1. BaRuCuGe₂ in I4̄m2, #119: LDA volume 20 Å³/atom
2. Sc₂In₂AlN₅ in R3m, #160: HSE06 computed band gap 3.0 eV
3. MoNi₃ in Pm3̄n, #223: EAM (force field) shear modulus (Hill average) 26.74 GPa, Young's modulus (Hill average) 75.74 GPa, elastic constant C11 288.3 GPa, elastic constant C12 81.92 GPa, elastic constant C44 5.53 GPa, Poisson's ratio (Hill average) 0.416
4. SnSe₂O₆ in P2₁/c, #14, under biaxial strain of -1.2% in the (100) plane: r2SCANh computed smallest direct gap 5.173 eV
5. Al₂SiGeP₂ in Cm, #8: DSH+SOC computed band gap 1.5 eV
6. stannite-type Cu₂CdGeTe₄: PET-OMat-S+D3(BJ) (machine-learned potential) lowest optical phonon at the zone centre (negative if imaginary) 31.13 cm⁻¹
7. Ga₂SbS₄ in I4/m, #87, under biaxial strain of +1.6% in the (001) plane: r2SCAN volume 25 Å³/atom
8. Cu2CrS4 in P-42m, -2% biaxial strain in the (001) plane: r2SCAN+rVV10 (remark: doubtful) lowest optical phonon at the zone centre (negative if imaginary) 96.95 cm⁻¹
9. Cs2TeBr4I2 in I4/mmm: HSE06 formation energy -1.1 eV/atom
10. MgLiVO4 in Cmcm, at 5 GPa: M08-HX computed smallest direct gap 8.940 eV; vs measured: MgLiVO4 (Cmcm) at ambient pressure: band gap 3.43 eV (powder, UV-Vis diffuse reflectance)
11. AuCoO₂ in P6₃/mmc, #194: PET-MAD-S 1.6 (machine-learned potential) (remark: without LO-TO splitting) highest zone-center phonon frequency 696 cm-1
12. Hf₂RuCu in Fm3̄m, #225, -0.8% uniaxial deformation along [110]: HSE06 computed band gap 0.0 eV